First-principles data

kyawthuite (bismuth antimonate) (space group C2/c)
functional: vdW-DF3-opt2
length of lattice vector a: 12.058 Å
b lattice parameter: 4.965 Å
lattice constant c: 5.506 Å
β angle: 106.24 °
measured: b = 4.889 Å (powder XRD, on the paper's own axes)

rhombohedral BFO (space group R3c)
functional: r²SCAN+D3
formation enthalpy: -1.51 eV/atom

rock-salt thorium(IV) carbide
functional: r²SCAN+rVV10
average volume per atom: 19.1 A^3/atom

zinc-blende cuprous chloride (space group F-43m)
functional: HSEsol
optical dielectric constant: 3.87
measured: electronic permittivity = 3.7